With PET-MAD (a learned potential that was trained on r²SCAN), at its own relaxed structure and not DFT's, we obtain for rutile TiO2 [P42/mnm] a mean atomic volume of 10.4 A^3/atom. In the lab, it shows a volume of 10.40 Å³/atom (diffraction).

With r²SCANh, we obtain for Ni3B [Pnma] an E_f of -0.20 eV/atom. In the lab, it shows a formation enthalpy of -88.9 kJ/mol (orthorhombic, 298 K).

With DFT-HSE06, we obtain for MnPSe3 [R-3] (on the r2SCAN+rVV10 structure) a calculated energy gap of 2.42 eV. When it is measured, the band gap is 2.29 eV (295 K, optical transmission).

With r²SCAN+D4, we obtain for CuSiO3·H2O dioptase an a of 14.538 Å and a c lattice constant of 7.733 Å. Experimentally, it has a = 14.61, c = 7.8 Å (dioptase (phenacite type), 298 K, X-ray diffraction).